With r²SCAN, we obtain for NiBe₂ in #70 a bulk modulus of 171 GPa.

Calculations on Sc₂RhGa in #123 with r²SCAN yield a bulk modulus of 110 GPa.

Calculations on Pb₂OF₂ in #137 with r²SCAN yield a bulk modulus of 33 GPa.

With r²SCAN, we obtain for AlTiN₂ in #123 a bulk modulus of 279 GPa.

Measurements on Fe3P (I-4) find a bulk modulus of 162.4 GPa (tetragonal schreibersite-type, 300 K, single-crystal and powder XRD in diamond anvil cell). Calculations on schreibersite (triiron phosphide) with r²SCAN yield a bulk modulus of 178 GPa.

With r²SCAN, we obtain for Cd₃TeS₂ in #9 a bulk modulus of 52 GPa.

With r2SCAN+rVV10, we obtain for 2H-LiTaS₂ in #194 a bulk modulus of 95 GPa.

With r²SCAN, we obtain for Sc2Zr3Ge4 in P21/c a bulk modulus of 112 GPa.

Calculations on In₂Ga₄O₉ in #165 with r2SCAN+rVV10 yield a bulk modulus of 215 GPa.

Calculations on Bi24V2O41 in P222 with r²SCAN yield a bulk modulus of 56 GPa.

With r²SCAN, we obtain for La3ErO6 in R-3 a bulk modulus of 127 GPa.

With r2SCAN+rVV10, we obtain for Sr₅Sn₂P₆ in #55 a bulk modulus of 50 GPa.

With r2SCAN+rVV10, we obtain for RbC3O3 in C2/m a bulk modulus of 31 GPa.

With r²SCAN, we obtain for ScZr₃O in #221 a bulk modulus of 120 GPa.

With r²SCAN, we obtain for V3S in I-42m a bulk modulus of 213 GPa.

Calculations on BaAuSn in #44 with r2SCAN+rVV10 yield a bulk modulus of 51 GPa.

Calculations on Sr₃Si₉B₃₆C in #160 with r²SCAN yield a bulk modulus of 164 GPa.

Calculations on melilite-type Sr₂ZnGe₂O₇ with r²SCAN yield a bulk modulus of 87 GPa.

Calculations on Ni₃Cu₄ in #139 with r²SCAN yield a bulk modulus of 187 GPa.

With r²SCAN, we obtain for LaPt2B in P6222 a bulk modulus of 136 GPa.

With r²SCAN, we obtain for MgHgTe₂ in #160 a bulk modulus of 39 GPa.

Calculations on Fe₈Co₂Si in #12 with r²SCAN yield a bulk modulus of 190 GPa.

Calculations on L21 Pd₂TiIn with r²SCAN yield a bulk modulus of 158 GPa.

Calculations on Ag₃Sn₂Ge₃P₆ in #217 with r²SCAN yield a bulk modulus of 70 GPa.

With r²SCAN, we obtain for A15 Nb3Si in Pm-3n a bulk modulus of 185 GPa.

Calculations on ScHfSn in #129 with GGA-PBEsol yield a bulk modulus of 89 GPa.

Calculations on La₅Sb₄Te in #71 with r2SCAN+rVV10 yield a bulk modulus of 58 GPa.

With r²SCAN, we obtain for Mg₃Pd₄Bi in #229 a bulk modulus of 104 GPa.

Calculations on Mn3Ga2O8 in C2/m with r2SCAN+U yield a bulk modulus of 122 GPa.

In experiments on Bi2O3 (P31c), the bulk modulus is 32.8 GPa (equation of state from high-pressure diffraction). Calculations on HP-Bi2O3 in P31c with r2SCAN+rVV10 yield a bulk modulus of 52 GPa.

Calculations on CdZnSe₂ in #33 with r2SCAN+rVV10 yield a bulk modulus of 60 GPa.

With r²SCAN, we obtain for Co₃Al₂Si in #164 a bulk modulus of 208 GPa.